Simulation summary

When Co3NiCu3In in #187 is calculated with PBE, the net magnetization is 0.6 Bohr magnetons per atom.
When WC-type VC is calculated with PBE, the net magnetization is 0.4 Bohr magnetons per atom.
When Ba4Fe6WO16 in C2 is calculated with r²SCAN, the net magnetization is 0.0 Bohr magnetons per atom.
When CoAgCu2 in #25 (-0.8% uniaxial strain along [001]) is calculated with PBEsol, the net magnetization is 0.4 Bohr magnetons per atom.
When ZrNiSn in #216 (on the lattice of ZrPtSn) is calculated with HSE06, the net magnetization is 0.0 Bohr magnetons per atom.
We ran r²SCAN on Mn2AlO3F in Pnma and found that its net magnetization is 0.0 Bohr magnetons per atom.
When MnFeTiO5 in #8 is calculated with r²SCAN, the net magnetization is 0.0 Bohr magnetons per atom.
We ran LDA on PtReSe4 in #156 (at 1.5 GPa) and found that its net magnetization is 0.1 Bohr magnetons per atom.
We ran PBEsol on FeB-type MnB in Pnma and found that its net magnetization is 0.9 Bohr magnetons per atom. Measurements on it find a saturation moment per atom of 0.9153 μB (polycrystal, 96.2% dense, 5 K, SQUID magnetometry).
When Fe6AgNi in #187 is calculated with PBEsol (remark: doubtful), the net magnetization is 1.4 Bohr magnetons per atom.
When YW2CoO8 in #3 is calculated with r²SCAN, the net magnetization is 0.2 Bohr magnetons per atom.
We ran r²SCAN on Ni2CuAg in #216 and found that its net magnetization is 0.2 Bohr magnetons per atom.
When CoZnCr4O8 in #216 is calculated with r²SCAN, the net magnetization is 1.1 Bohr magnetons per atom.
We ran r²SCAN on HfZrVSe6 in #156 and found that its net magnetization is 0.2 Bohr magnetons per atom.
When KCr3O8 in #12 (+2% uniaxial strain along [001], other dimensions held) is calculated with LDA, the net magnetization is 0.2 Bohr magnetons per atom.
When VCl3 in #148 (at 6 GPa) is calculated with LDA, the net magnetization is 0.5 Bohr magnetons per atom.
We ran PBEsol on BaMnAu2 in #123 and found that its net magnetization is 1.0 Bohr magnetons per atom.
When FeGa2Te4 in #111 is calculated with HSE06, the net magnetization is 0.0 Bohr magnetons per atom.
When CrAlO2Cl2 in #25 is calculated with HSE06, the net magnetization is 0.5 Bohr magnetons per atom.
We ran LDA on MnB2 in #191 (+6.75% shear strain between [11-20] and [0001]) (remark: not the ground state) and found that its net magnetization is 0.6 Bohr magnetons per atom. In experiments on unstrained MnB2 (P6/mmm), the saturation moment per atom is 0.19 μB (per Mn atom, corrected for Mn3B4 impurity).
When MnSnCl6 in R3 (+1% biaxial strain in the (0001) plane) is calculated with BLYP, the net magnetization is 0.6 Bohr magnetons per atom.
We ran PBEsol on Co3Cu3Cd2N2 in #115 (+2.4% biaxial strain in the (001) plane, other dimensions held) and found that its net magnetization is 0.2 Bohr magnetons per atom.
When MnTi2O4 in #119 (on the lattice of MnCr2O4) is calculated with PBE, the net magnetization is 0.1 Bohr magnetons per atom.
When CrVAs2 in #164 is calculated with PBEsol, the net magnetization is 0.8 Bohr magnetons per atom.
We ran PBE+U on SrV2AgO6 in #65 and found that its net magnetization is 0.1 Bohr magnetons per atom.
We ran PBE on KFe2S6 in #227 (at 4 GPa) (remark: not the ground state) and found that its net magnetization is 0.3 Bohr magnetons per atom.
When CoNiO2 in R-3m (+1.2% biaxial strain in the (11-20) plane) is calculated with PBE, the net magnetization is 0.2 Bohr magnetons per atom.
We ran PBE+U on CoZn2Sb2O8 in #15 and found that its net magnetization is 0.2 Bohr magnetons per atom.
We ran r²SCAN on KBa3Ru2O9 in #194 and found that its net magnetization is 0.3 Bohr magnetons per atom.
We ran PBE on Bi2RuFeO6 in #123 (at 8 GPa) and found that its net magnetization is 0.5 Bohr magnetons per atom.
When Mn6InGeC2 in P4/mmm is calculated with PBE, the net magnetization is 0.9 Bohr magnetons per atom.
When FeSe in #194 (at 3 GPa) is calculated with PBEsol, the net magnetization is 0.8 Bohr magnetons per atom.